MoO(PO4) in P4/n by Boltzmann equation in r²SCAN+rVV10 → relative coherence contribution to the lattice thermal conductivity at 300 K (BTE, r2SCAN) 2.01 %, mean relative phonon linewidth at 300 K (dispersion-corrected r2SCAN) 1.1 %
Cs5BiO in Immm by r²SCAN+rVV10 → V/N 43 Å3/atom
YRhGa in Pnma by r2SCAN → bulk modulus K 118 GPa
LiInP2O7 in P21 by HSE06 → V/N 13 Å3/atom
CePdHg in P-62m by r2SCAN → formation energy from the elements -0.7 eV/atom
K3SiF7 in P4/mbm by the Bethe-Salpeter equation for an X-ray absorption spectrum (on r²SCAN's bands) (remark: at one of F's 3 sites) → F K-edge XANES first-peak cross section (BSE) 2.09 Mb
MnNi5 in P4/mmm by r2SCAN → net magnetization 1.2 μB/atom
ordered Mg<sub>0.2</sub>Zn<sub>0.8</sub>Te in I-4 by HSEsol (remark: without LO-TO splitting) → highest-frequency Γ mode without LO–TO splitting 259 cm⁻¹
Lu6WO12 in R-3 by r2SCAN → shear modulus μ 75 GPa, Young's modulus of elasticity 196 GPa
orthorhombic LiGaS<sub>2</sub>, start: r²SCAN by G₀W₀@r²SCAN → smallest direct energy gap from single-shot GW with r²SCAN orbitals and eigenvalues 4.90 eV, offset of the smallest direct gap above the band gap in G0W0 starting from r2SCAN 0.00 eV [experimental value: band gap 4.15 eV (orthorhombic Pna21, single crystal, optical absorption)]
SrAs<sub>2</sub>S<sub>4</sub> in P1 by HSE06 → calculated minimum direct band gap 2.19 eV
CeVO<sub>4</sub>F in Pnma by r²SCAN+U → shear modulus μ 35 GPa, Young's modulus of elasticity 93 GPa
CaHgO<sub>2</sub> in R-3m by r²SCAN0 → high-frequency dielectric constant ε<sub>∞</sub> 3.54, min ω<sub>opt</sub>(Γ) 124 cm⁻¹, max. Gamma-point phonon frequency (incl. LO/TO splitting) 771 cm⁻¹
Ti8ON3 in P2/m, (111) surface by r2SCAN → surface energy σ 2.4 J/m²
ordered InSe<sub>0.75</sub>S<sub>0.25</sub> in P6<sub>3</sub>mc by r²SCAN+rVV10 → κ<sub>L</sub> along a at 300 K (BTE, r2SCAN) 11.09 W/(m·K), BTE-calculated b-direction phonon thermal conductivity κ<sub>ph</sub> at 300 K in r2SCAN 11.09 W/(m·K), c-axis κ<sub>lat</sub> at 300 K from first-principles Boltzmann transport (r²SCAN) 0.85 W/(m·K), Λ<sub>50</sub> at 300 K (phonon BTE, r2SCAN) 79.9 nm, direction-averaged phonon thermal conductivity of the isotopically pure crystal at 300 K from the Boltzmann transport equation with r2SCAN 7.82 W/(m·K), Γ<sub>4ph</sub>/Γ<sub>total</sub> of heat-carrying phonons at 300 K (r2SCAN, BTE) 14.7 %
CaSb<sub>4</sub>Te<sub>7</sub> in P-3m1 by r²SCAN+rVV10 → phonon thermal conductivity κ<sub>ph</sub> in the direction where it is highest, from the Boltzmann equation with r2SCAN at 300 K 1.91 W/(m·K)
ZrNb<sub>5</sub>C<sub>4</sub> in C2/m by r2SCAN → formation energy from the elements -0.6 eV/atom
(1 0 0)-oriented BaAg<sub>4</sub>Te<sub>3</sub> surface in Cmcm by r²SCAN+rVV10 (remark: perhaps lowered by a distortion) → surface energy σ 0.3 J/m²
(01-11)-oriented Ge<sub>2</sub>Te<sub>3</sub> surface in P-3m1 by r²SCAN+rVV10 → work function Φ 5.3 eV
InNb<sub>3</sub>O<sub>9</sub> in Cc by DD-r²SCANH with spin-orbit coupling → calculated energy band gap 4.4 eV
FeV<sub>3</sub>(PO<sub>4</sub>)<sub>6</sub> in R3 by r²SCAN+U → bulk modulus K 63 GPa
Mn3Nb6O11 in P-3m1, start: r²SCAN by spin-polarised G₀W₀@r²SCAN (with r²SCAN+U's spin-orbit coupling added) → spin–orbit-corrected G₀W₀(r²SCAN) bandgap 1.11 eV, energy separation between spin-up and spin-down conduction band minima from single-shot GW on r2SCAN with SOC 0.00 eV, energy of the lowest unoccupied d level above the conduction band minimum (G0W0 on r2SCAN, with SOC) 0.00 eV
(0 0 1)-oriented In<sub>5</sub>As<sub>3</sub>Se<sub>3</sub> surface in Cm by r²SCAN+rVV10 (remark: may be polar) → surface energy σ 0.7 J/m²
orthorhombic SrCuO<sub>2</sub> by r²SCAN+U → D<sub>calc</sub> 5.33 g/cc, E<sub>hull</sub> (compound itself excluded from the hull) -8 meV/atom [experimental value: density 5.32 g/cm³ (single crystal, X-ray density)]
BiTeCl in P6<sub>3</sub>mc by G0W0 with spin-orbit coupling → calculated energy band gap 1.2 eV [experimental value: band gap 0.77 eV (an absorption edge that doping may raise slightly, at 5 K, by infrared transmission, on thin flakes)]
ordered HgTe<sub>0.75</sub>S<sub>0.25</sub> in I-42m by r2SCAN → D<sub>calc</sub> 7.67 g/cc, E<sub>hull</sub> (compound itself excluded from the hull) 22 meV/atom, atomisation energy per atom 1.64 eV/atom, DOS(E<sub>F</sub>) 0.01 per eV per atom
wurtz-kesterite Ag<sub>2</sub>ZnSiS<sub>4</sub> by HSE06 → static dielectric constant ε<sub>0</sub> 8
BaLa2O4 in Fd-3m, (111) surface by r2SCAN (remark: perhaps lowered by a distortion) → surface energy σ 0.9 J/m²
AgCu2SbTe4 in I-42m by HSE06 → calculated minimum direct band gap 0.38 eV, D<sub>calc</sub> 6.04 g/cc, E<sub>hull</sub> (compound itself excluded from the hull) -1 meV/atom
IrPtB in Fdd2, (010) surface by r2SCAN → work function Φ 5.4 eV
AgAsO<sub>2</sub> in C2 by r2SCAN → phonon thermal conductivity κ<sub>ph</sub> in the direction where it is highest, from the Boltzmann equation with r2SCAN at 300 K 1.35 W/(m·K), lattice thermal conductivity enhancement on isotopic purification at 300 K (r2SCAN) 0.13 %
Mg4GeSi in R-3m by Boltzmann equation in r²SCAN+rVV10 → relative coherence contribution to the lattice thermal conductivity at 300 K (BTE, r2SCAN) 3.12 %, lattice thermal conductivity anisotropy ratio κ<sub>max</sub>/κ<sub>min</sub> at 300 K (BTE, r2SCAN) 1.12, lowest principal lattice thermal conductivity at 300 K from the phonon Boltzmann equation with r2SCAN force constants 6.61 W/(m·K), r2SCAN Boltzmann-equation mean phonon linewidth relative to frequency at 300 K 1.26 %, average lattice thermal conductivity at 300 K from the Boltzmann transport equation with r2SCAN 7.13 W/(m·K)